DFT results

HSE gives the (10-10) surface of ScS (space group P63/mmc) (12.3 Å film) a calculated band gap of 0.00 eV. In experiments on bulk ScS (Fm-3m), the band gap is 0 eV (a metal, no gap).

GW (G₀W₀@r2SCAN) predicts that the (001) surface of CsBH4 (space group F-43m) (3.6 Å film) (remark: doubtful) has a calculated band gap of 8.98 eV.

HSE03 predicts that the (100) surface of Cs2VF4 (space group I4/mmm) (10.6 Å film) (remark: not the ground state) has a calculated band gap of 1.52 eV.

AM05 gives the rhombohedral Cu7In6 (10-11) surface (space group R-3m) (slab thickness = 8.9 Å) a calculated band gap of 0.00 eV.

GGA-PBEsol gives the (100) surface of InAl2NP2 (space group I-4m2) (5.6 Å film) (remark: doubtful: the gap is so narrow that the bands may be crossed or inverted) a calculated band gap of 0.02 eV.

HSEsol predicts that the orthorhombic CaYIr2Ga (100) surface (space group Imm2) (slab thickness = 10.1 Å) has a calculated band gap of 0.00 eV.

HSE predicts that the orthorhombic Ru3PtNi2 (100) surface (space group Pmma) (slab thickness = 3.7 Å) has a calculated band gap of 0.00 eV.

HSE12 gives Pb4SSe3 (space group C2/m) a calculated band gap of 0.98 eV.

HISS+SOC predicts that the (110) surface of Cs2Zn2STe2 (space group C2/m) (8.2 Å film) has a calculated band gap of 3.15 eV.

HSE predicts that the hexagonal Ru7Co (11-20) surface (space group P-6m2) (slab thickness = 6.7 Å) has a calculated band gap of 0.00 eV.

BLYP gives tetragonal Hf2AgCu (space group P4mm) a calculated band gap of 0.00 eV.

HSE predicts that trigonal SrAgCu2Sb2 (space group P-3m1) has a calculated band gap of 0.00 eV.